Simulation summary

Calculations on an atomically thin sheet of trigonal HfSSe (P3m1) (thickness of 2 layers) with revPBE (remark: doubtful) yield an electron affinity of 5.0 eV.
With GGA-PBEsol, we obtain for a cubic tin ditelluride(001) slab (Pa-3) (14.9 Å thin film) a surface energy of 0.1 J/m2.
With GGA-PBE, we obtain for trigonal AlTi2Ru3 (P-3m1) a density of states within about 0.4 eV of the Fermi level of 0.455 states/eV per atom.
With SevenNet-l3i5 (machine-learned potential), we obtain for the (100) surface of In3Ga2AlP6 (C2) (18.0 Å film) a surface energy of 0.6 J/m2.
Calculations on an orthorhombic TiTa3(010) slab (Cmmm) (4.7 Å thin film) with PET-MAD-S 1.6 (machine-learned potential) yield a surface energy of 2.4 J/m2.
Calculations on monoclinic Nb2BiTaLi4O12 (C2) with SevenNet-0 (machine-learned potential) (remark: doubtful: the cell and its end members may not have kept one structure) yield an energy of mixing from Li2TaNbO6 and Li2BiNbO6 in the C2/m structure of 12.28 meV/atom.
Calculations on a N substitutional on C (N_C) (site 1 of 2) in 4H-carborundum (doped with 6.25% nitrogen) with r2SCAN meta-GGA yield a calculated widest gap near the Fermi level of 2.139 eV and a calculated gap between filled and empty levels of 0.000 eV. When undoped SiC (4H, P63mc) is measured, the band gap is 3.2 eV (scanning tunnelling spectroscopy).
Calculations on triclinic ZnMg3Ge2Si2N8 (P1) with PET-MAD-S 1.6+D3(BJ) (machine-learned potential) yield a bulk modulus of 175 GPa.
With SevenNet-0 (machine-learned potential), we obtain for a neutral N vacancy in Hf4Al2CN (P-3m1) (32-atom cell, from the pure elements) a formation energy of 3.9 eV.
With PBE+D3(BJ), we obtain for a sheet of Bi2Sb2Se3S3 (Cm) (2 layers) (remark: doubtful) an electron affinity of 5.3 eV.
Calculations on the neutral Zr self-interstitial (Zr_i) in tetragonal ZrHfN2F2 (P-4m2) (24-atom supercell) with GGA-PBEsol yield a largest shift of a host atom of 0.135 Å.
Calculations on γ-copper monobromide (F-43m) with PET-MAD-S 1.6+D3(BJ) (machine-learned potential) yield a volume of 22 Å³/atom. Experiment gives CuBr (F-43m) a volume of 23.09 Å³/atom (diffraction).